Computed values

Formula; Space group; Case; experiment; Functional; Remark; Result
rhombohedral TaCo3; R-3m, rhombohedral; [0001] axis strained uniaxially by +1.5%; -; GGA-PBEsol; -; "DOS near EF (about ±0.4 eV) 1.153 states/eV per atom; energy relative to the unstrained structure 3.559 meV per atom; applied uniaxial stress (σ > 0 for tension) 6.713 GPa"
monoclinic Mg2GeSiN4; Pc, monoclinic; -; -; rSCAN; -; direction-averaged hole mass mh (harmonic mean) 1.553 m₀
orthorhombic Co2NiSi6; Immm, orthorhombic; [001] axis strained uniaxially by +1%; -; GFN1-xTB (tight binding); -; "energy relative to the unstrained structure 0.434 meV per atom; applied uniaxial stress (σ > 0 for tension) 1.033 GPa"
monoclinic LiZr2S4; C2/m, monoclinic; -2.4% equibiaxial strain in (100); -; GGA-PBE; -; average volume per atom 20.0 Å3/atom
cubic Cs2ScTlCl6; Fm-3m, cubic; -0.8% equibiaxial strain in (001); -; GGA-PBEsol; -; "direction-averaged hole mass mh (harmonic mean) 0.638 m₀; energy relative to the unstrained structure 0.914 meV per atom; mean in-plane normal stress in the tension-positive convention -0.459 GPa"
monoclinic Sn2PtS5Se; Cm, monoclinic; (100) biaxial strain, ε∥ = +3%, ε⊥ = 0; -; r²SCAN+rVV10; -; computed direct band gap 1.278 eV
1T-iridium ditelluride; -; -; -; GGA-PBEsol; doubtful; mean carrier speed at the Fermi energy 5.929 10⁵ m/s
orthorhombic TiTa2NbO8; Cmmm, orthorhombic; at 4 GPa; -; GGA-PBE; -; average volume per atom 11.5 Å3/atom
rhombohedral ordered ZnS0.8Te0.2; R3m, rhombohedral; -; -; PET-MAD-S 1.6 (machine-learned potential); without LO-TO splitting; highest-frequency Γ mode without LO–TO splitting 336 cm-1
orthorhombic TaW2ReSe8; Pmm2, orthorhombic; [001] axis strained uniaxially by +1.6%; -; GGA-PBE; -; total magnetic moment per atom 0.00 μB/atom
cubic CuV2S4; Fd-3m, cubic; -; -; HSE03; -; largest local magnetic moment (spin contribution) 1.585 μ_B
monoclinic CoNi7Ge4Si4; Pm, monoclinic; -2% equibiaxial strain in (010); -; SevenNet-0 (machine-learned potential); -; "energy relative to the unstrained structure 1.976 meV per atom; mean in-plane normal stress in the tension-positive convention -1.281 GPa"
monoclinic CuSn2CdO4; Pm, monoclinic; -; -; GGA-PBE; -; computed electronic band gap 0.00 eV
rhombohedral ordered Sn0.25Si0.25Ge0.5; R3m, rhombohedral; -; -; DFT-LDA; -; DOS near EF (about ±0.2 eV) 0.069 states/eV per atom
SrSnTi2O6; P4/mmm; at 4 GPa; -; LDA (VWN); -; computed direct band gap 1.584 eV
rhombohedral potassium sodium niobate; R3m, rhombohedral; [0001]–[1-100] shear strain: +3.6%; -; r²SCAN; doubtful; direction-averaged hole mass mh (harmonic mean) 1.615 m₀
trigonal InGa5As5Sb; P3m1, trigonal; +1.2% equibiaxial strain in (0001); -; DFT-LDA; -; "energy relative to the unstrained structure 2.748 meV per atom; mean in-plane normal stress in the tension-positive convention 1.659 GPa"
monoclinic Sn5SbAs6; Cm, monoclinic; cell parameters taken from Bi5SbAs6; -; DFT-LDA; -; DOS near EF (about ±0.4 eV) 0.444 states/eV per atom
monoclinic chromium(II) fluoride; P2_1/c, monoclinic; +2.4% equibiaxial strain in (100); -; r²SCAN+rVV10; -; total magnetic moment per atom 1.33 μB/atom
monoclinic gallium oxide; -; -; formation enthalpy = -1089 kJ/mol (298.15 K); revPBE; -; formation energy per atom -1.65 eV per atom
orthorhombic HfMoSi; Pnma, orthorhombic; -; -; MACE-MPA-0 (machine-learned potential); -; formation energy per atom -0.72 eV per atom
orthorhombic LuNiSn4; Cmmm, orthorhombic; -; -; GGA-PBE; -; "a 4.389 Å; cell parameter along the b axis 28.29 Å; unit cell dimension c 4.477 Å"
HfWO4; Pc; -; -; r²SCAN; -; "a 5.022 Å; cell parameter along the b axis 5.043 Å; unit cell dimension c 5.290 Å; calculated density 10.80 g/cm³; average nearest-neighbor distance 2.047 Å; conventional-cell β 102.0 degrees"
SrBiO3; P21/c; -; -; r²SCAN; -; CBM effective mass 0.37 m₀
trigonal GaAl2PAs2; P3m1, trigonal; -; -; GGA-PBEsol; -; "a 3.960 Å; unit cell dimension c 9.709 Å; calculated density 3.835 g/cm³; average nearest-neighbor distance 2.407 Å"
hexagonal zinc oxide; P6_3/mmc, hexagonal; -; -; r²SCAN+rVV10; -; relative energy vs. the sphalerite-type polymorph 296.2 meV per atom
hexagonal TiCrB; P-62m, hexagonal; cell parameters taken from TiCrP; -; rev-vdW-DF2; -; total magnetic moment per atom 0.36 μB/atom
monoclinic ordered Ta1.5Nb0.5S5; Pm, monoclinic; -; -; GGA-PBE; -; mean radius of the first coordination shell around the sulfur site 2.435 Å
trigonal Cd5ZnS3Se3; P3m1, trigonal; -; -; Stillinger-Weber (force field); -; K0 63 GPa
hexagonal germanium dioxide; P6_222, hexagonal; at 6 GPa; GeO2 (P42/mnm) at ambient pressure: volume = 9.20 Å³/atom (diffraction); PW91; -; average volume per atom 16.0 Å3/atom
orthorhombic LaFe2AsN; Cmcm, orthorhombic; -; -; DFT-LDA; -; DOS near EF (about ±0.2 eV) 0.584 states/eV per atom
monoclinic KAu3S2; C2/m, monoclinic; [001] axis strained uniaxially by +2.25%; -; GGA-PBE; -; average volume per atom 28.3 Å3/atom